{"compound": "Ti3Ru5Al2", "space_group": "P4/mmm", "method": "AM05", "remark": "doubtful: it includes the strain energy of another functional's geometry", "ΔEf [eV atom⁻¹]": -0.73}
{"compound": "Mg4Sn3GeAs8", "space_group": "P1", "system": "+1% uniaxial strain along [001]", "method": "mBEEF", "electron band mass [m0]": 0.11}
{"compound": "CoSn2", "space_group": "I4/mcm", "observed": "volume = 18.42 Å³/atom (diffraction)", "method": "SevenNet-l3i5 (machine-learned potential)", "mean atomic volume [Å3/atom]": 18.6}
{"compound": "MgVF6", "space_group": "Fm-3m", "method": "r2SCAN", "maximum spin magnetic moment on a single atom [Bohr magnetons]": 1.012}